compound, symmetry, theory, remark, result, observed
CsSmCdSe3, "Cmcm, orthorhombic", r2SCANh, -, lattice parameter a 4.336 angstrom; cell length b 16.102 angstrom; cell length c 11.308 angstrom, "a = 4.3, b = 15.779, c = 11.201 Å (153 K, diffraction, on the paper's own axes)"
AgGaTe2, "I-42d, tetragonal", vdW-DF2, -, lattice parameter a 6.645 angstrom; cell length c 12.701 angstrom, "a = 6.283, c = 11.94 Å (chalcopyrite)"
gamma′-Ni3Al, -, BLYP, -, second-order elastic constant C33 217 GPa; second-order elastic constant C44 101 GPa; second-order elastic constant C66 101 GPa, "C44 = 125.8 GPa (cubic L12, single crystal)"
tetragonal Na3PS4, "P-421c, tetragonal", optB86b-vdW, -, mean atomic volume 21.0 Å^3/atom, "volume = 21.44 Å³/atom (300 K, diffraction)"
Ni3(BO3)2, Pnnm, r2SCAN+rVV10, in its own antiferromagnetic order, net magnetic moment μ 0.00 μ_B/atom, -
zircon DyVO4, -, r2SCAN0, -, heat of formation -3.35 eV/atom, -
Ba9SrTi10O30, "P4, tetragonal", LDA, -, lattice parameter a 8.764 angstrom; cell length c 7.923 angstrom, -
cubic InP, "F-43m, cubic", HSEsol, -, lattice parameter a 5.852 angstrom, a = 5.869 Å (cubic)
cubic SrTiO3, Pm-3m, vdW-DF3-opt2, -, bulk elastic modulus 182 GPa, "bulk modulus = 177 GPa (cubic perovskite, resonant ultrasound spectroscopy)"
Ruddlesden-Popper Ba3Zr2S7, "P42/mnm, tetragonal", HSE06, -, heat of formation -2.10 eV/atom, -
SiS2-type BeCl2, -, optB86b-vdW, -, lattice parameter a 5.147 angstrom; cell length b 9.725 angstrom; cell length c 5.217 angstrom, "a = 5.285, b = 9.807, c = 5.227 Å (diffraction, on the paper's own axes)"
YAg2, "I4/mmm, tetragonal", "PET-MAD (a learned potential that was trained on r2SCAN), at its own relaxed structure and not DFT's", -, heat of formation -0.31 eV/atom, formation enthalpy = -79.8 kJ/mol (high-temperature direct synthesis calorimetry)
Co2SiO4, Pnma, B3LYP, -, bulk elastic modulus 138 GPa, "bulk modulus = 148 GPa (olivine, single crystal, 298 K, adiabatic)"
HfAu3, "Pmmn, orthorhombic", vdW-DF-cx, -, mean atomic volume 17.6 Å^3/atom, -
rock salt BaO, "Fm-3m, cubic", r2SCAN, without LO-TO splitting, highest-frequency Γ mode without LO–TO splitting 103 cm⁻¹, highest zone-centre phonon = 146 cm⁻¹ (infrared TO mode)
δ-TiN, -, LDA, -, lattice parameter a 4.172 angstrom, a = 4.23 Å
monazite-type CePO4, -, LAK, -, "calculated smallest direct band-gap energy Eg,dir 1.27 eV", -
TlCr5Se8, "C2/m, monoclinic", BEEF-vdW, -, net magnetic moment μ 1.07 μ_B/atom, -
CeAl2, "Fd-3m, cubic", r2SCAN+D4, -, lattice parameter a 7.957 angstrom, "a = 8.11 Å (MgCu2 (C15) type, X-ray diffraction)"
ZnAs2, "P21/c, monoclinic", rVV10, -, lattice parameter a 9.458 angstrom; cell length b 7.814 angstrom; cell length c 8.176 angstrom; unit-cell angle β 102.50 °, "a = 9.287, b = 7.691, c = 8.01 Å (X-ray diffraction, on the paper's own axes)"
A-type Ce2O3, -, revTPSS, -, spin contribution to the Ce magnetic moment 0.80 μ_B, -
BiSbTeSe2, "R3m, rhombohedral", PBE, -, static dielectric constant ε0 65.3, "BiSbTeSe2 (alloy, R-3m): static permittivity = 200 (in the basal plane, Drude-Lorentz fit of far-infrared reflectivity)"
ReB4, P63/mmc, HSE06+D3, -, aggregate shear modulus 270 GPa; polycrystalline Young's modulus E 645 GPa; polycrystalline Poisson's ratio ν 0.194; second-order elastic constant C11 661 GPa; second-order elastic constant C12 144 GPa; second-order elastic constant C13 122 GPa, -
hexagonal LiIO3, -, r2SCANh, -, mean atomic volume 13.2 Å^3/atom, volume = 13.44 Å³/atom (diffraction)
beta-LiAl, "Fd-3m, cubic", PBE, -, lattice parameter a 6.355 angstrom, a = 6.36 Å (B32 (NaTl type))
ceria (CeO2), -, r2SCAN+D3, -, mean atomic volume 13.3 Å^3/atom, volume = 13.20 Å³/atom (diffraction)
rock salt BaTe, "Fm-3m, cubic", "HSE06, corrected for spin-orbit coupling", -, "calculated smallest direct band-gap energy Eg,dir 2.44 eV", -
Pd(IO3)2, Pbca, RPBE, it relaxed far from the starting structure, mean atomic volume 21.3 Å^3/atom, "volume = 14.76 Å³/atom (293 K, diffraction)"
monoclinic Cu2GeS3, Cc, BLYP, -, aggregate shear modulus 31.1 GPa; polycrystalline Young's modulus E 79.3 GPa; polycrystalline Poisson's ratio ν 0.273; second-order elastic constant C11 111 GPa; second-order elastic constant C12 36.2 GPa; second-order elastic constant C13 29.5 GPa, -
A15 V3Ge, "Pm-3n, cubic", rev-vdW-DF2, -, mean atomic volume 13.2 Å^3/atom, volume = 13.48 Å³/atom (diffraction)
TaPt3, "P21/m, monoclinic", HSE06, -, heat of formation -0.86 eV/atom, -
hexagonal close-packed Ru, -, MS2, -, vL 7.15 km s⁻¹; transverse sound speed cT 4.17 km s⁻¹; Debye temperature (ΘD) 580 K, "longitudinal speed of sound = 6530 m/s, transverse speed of sound = 3.93 km/s (single crystal, 295 K), Debye temperature = 600 K (0 K)"